At the DFT (PBEsol) level, hexagonal Al<sub>3</sub>CuS<sub>3</sub>Te<sub>2</sub> in P-62m (at the lattice parameters of Sc<sub>3</sub>CuS<sub>3</sub>Te<sub>2</sub>) shows a calculated band gap E<sub>g</sub> of 0.00 eV.
At the GW (G0W0 from PBEsol) level, O3-NaRhO<sub>2</sub> in R-3m shows a calculated band gap E<sub>g</sub> of 2.46 eV. Measurements on NaRhO2 (R-3m) find a band gap of 1.8 eV (298 K, UV-vis diffuse reflectance).
At the HSE06@PBE level, InGaS2 in P63mc shows a calculated band gap E<sub>g</sub> of 1.78 eV.
At the LAK level, Sr2TiSnO6 in P4/mmm (at 8 GPa) shows a calculated band gap E<sub>g</sub> of 3.51 eV.
According to HSE06@PBE, KSrCO3F in P-6m2 (+1.5% uniaxial strain along [0001]) has a calculated band gap E<sub>g</sub> of 5.94 eV. When unstrained KSrCO3F (P-6m2) is measured, the optical gap is 6.36 eV (single crystal, UV transmission cut-off wavelength).
At the GW (G0W0 from PBE) level, cubic rubidium sulphide (Rb<sub>2</sub>S) in Fm-3m (at the lattice parameters of K<sub>2</sub>S) shows a calculated band gap E<sub>g</sub> of 3.80 eV.
At the HSE06 hybrid DFT level, rhombohedral LiCuCl<sub>2</sub> in R-3m (at 12 GPa) shows a calculated band gap E<sub>g</sub> of 4.80 eV.
According to DFT-LDA, trigonal ordered GaSe<sub>0.5</sub>S<sub>0.5</sub> in P3m1 (+2% uniaxial strain parallel to [11-20]) has a calculated band gap E<sub>g</sub> of 0.61 eV.